Sr2CoTaO6 (Fm-3m) was studied in r2SCAN+U, where its V/N equals 11.7 Å3/atom.
half-Heusler hafnium nickel stannide (F4̄3m) was studied in r2SCAN meta-GGA, where its V/N equals 18.7 Å3/atom. Experimentally, it has a volume of 18.77 Å³/atom (diffraction).
VMn (Pm-3m) was studied in r2SCAN meta-GGA, where its V/N equals 13.2 Å3/atom. When it is measured, the volume is 12.19 Å³/atom (diffraction).
monoclinic dialuminum tritelluride (Cc) was studied in r2SCAN+rVV10, where its V/N equals 32.0 Å3/atom.
hexagonal ScAlCS (P6₃mc) was studied in r2SCAN meta-GGA, where its V/N equals 14.9 Å3/atom.
rhombohedral Cu₅TeCl₃ (R3m) was studied in r2SCAN+rVV10, where its V/N equals 19.5 Å3/atom.
Within DFT (PBE), orthorhombic HoSbTe (Cmcm) is found to have a V/N of 33.7 Å3/atom.
NbIrSn (P-62m) was studied in r2SCAN meta-GGA, where its V/N equals 18.3 Å3/atom.